crystal & space group & system & method & remark & result & lab value \\
\hline
Ge2SSe & - & 2D form, +1% biaxial strain in its plane & DFT-PBEsol & - & calculated E_g 1.1 eV & - \\
GaIn3Te2Se2 & F222, #22 & +2% uniaxial strain along [001], other dimensions held & DFT-r2SCAN & - & mean nearest-neighbor separation 2.893 Å; d_min(In–first shell) 2.626 Å; first-shell In bond distance (max.) 3.592 Å & - \\
akimotoite (MgSiO3) & R-3 & -1.5% biaxial strain in the (0001) plane & PET-OMat-S (machine-learned potential) & - & mean atomic volume 9 Å^3/atom & unstrained MgSiO3 (R-3): volume 8.75 Å³/atom (diffraction) \\
zinc-blende HgSe & - & +4.5% biaxial strain in the (001) plane, other dimensions held & Stillinger-Weber (force field) & - & strain energy 37.24 meV atom⁻¹; average in-plane stress (tensile positive) 4.345 GPa & - \\
PtCoFe6 & P4/mmm, #123 & -3.6% uniaxial strain along [110] & EAM (force field) & - & strain energy 5.998 meV atom⁻¹; uniaxial stress (tension positive) -4.454 GPa & - \\
Bi3TiHfCu & Pmm2, #25 & +6.75% shear strain between [001] and [100] & PET-OMAD-S (machine-learned potential) & - & strain energy 9.389 meV atom⁻¹; σ_shear 2.108 GPa & - \\
InCu2ScO4 & P2/m, #10 & - & PBE+U & - & electron band mass 0.58 m_e & - \\
Zn2CdMg3Te6 & Pm, #6 & - & mBJ & - & harmonic mean of the directional hole effective masses 0.435 m_e & - \\
GeSnSTe & P4/mmm, #123 & at 3 GPa & r2SCAN+SOC & - & mean atomic volume 25 Å^3/atom & - \\
MoSnSeTe3 & P3m1, #156 & - & rev-vdW-DF2 & - & mean atomic volume 27 Å^3/atom & - \\
Pb4SSe3 & I4/mmm & +2.25% uniaxial strain along [001] & DFT-PBEsol & - & mean atomic volume 28 Å^3/atom & - \\
Ga2AlAs2Sb & I-4m2 & - & PBE+D3 & - & ΔH_f -0.3 eV/atom & - \\
Mn2SSe & P3m1 & - & DFT-PBEsol & - & highest spin magnetic moment among all atomic sites 4.329 μB & - \\
Al8Cu2PtRu & C2, #5 & -0.5% biaxial strain in the (001) plane & DFT-PBE & - & lattice parameter a 7.901 Å; b 6.014 Å; unit-cell parameter c 7.952 Å; theoretical density 5.723 g/cc; mean nearest-neighbor separation 2.557 Å; d_min(Cu–first shell) 2.513 Å & - \\
Ga2CS & R3m & - & DFT-PBEsol & - & lowest Γ-point phonon frequency excluding acoustic modes (imaginary reported as negative) 98.29 cm-1 & - \\
NaBH4 & P42/nmc, #137 & started as P-421c & DFT-PBEsol & - & theoretical density 1.194 g/cc; mean nearest-neighbor separation 1.428 Å; lattice parameter a 4.259 Å; unit-cell parameter c 5.798 Å; d_min(Na–any atom) 2.415 Å & a = 4.332 Å (low-temperature tetragonal, below 190 K, X-ray diffraction); NaBH4 (Fm-3m): density 1.07 g/cm³ \\
Na2La2Zr3O10 & I4/mmm & on the lattice of Na2La2Ti3O10 & r2SCAN+D3(BJ) & doubtful & harmonic mean of the directional hole effective masses 1.470 m_e & - \\
SnC7 & P-43m, #215 & on the lattice of GeC7 & PBE+D3(BJ) & doubtful & electron band mass 0.47 m_e & - \\
rock-salt AgCl & Fm-3m, #225 & -3% biaxial strain in the (110) plane & GFN1-xTB (tight binding) & - & strain energy 6.242 meV atom⁻¹; average in-plane stress (tensile positive) -1.549 GPa & - \\
B2 CoFe & - & - & DFT-PBEsol & - & magnetic moment 2.3 μB per atom & saturation moment per atom 2.42 μB (ordered alloy) \\
CoAs2 & Pa-3, #205 & - & DFT-r2SCAN & - & mean atomic volume 16 Å^3/atom & CoAs2 (P21/c): volume 15.42 Å³/atom (diffraction) \\
AgKBrI & R3m, #160 & at 0.5 GPa & DFT-PBE & - & lattice parameter a 4.558 Å; unit-cell parameter c 21.92 Å; theoretical density 4.469 g/cc; mean nearest-neighbor separation 3.079 Å; d_min(I–first shell) 2.993 Å; first-shell I bond distance (max.) 2.993 Å & - \\
NbTaLi2O6 & C2, #5 & - & DFT-r2SCAN & - & calculated E_g 4.2 eV & - \\
Ag2Sb2O3Se3 & R3, #146 & at 4 GPa & DFT-r2SCAN & - & average DOS within approximately ±0.2 eV of the Fermi level 0.080 states/eV per atom & - \\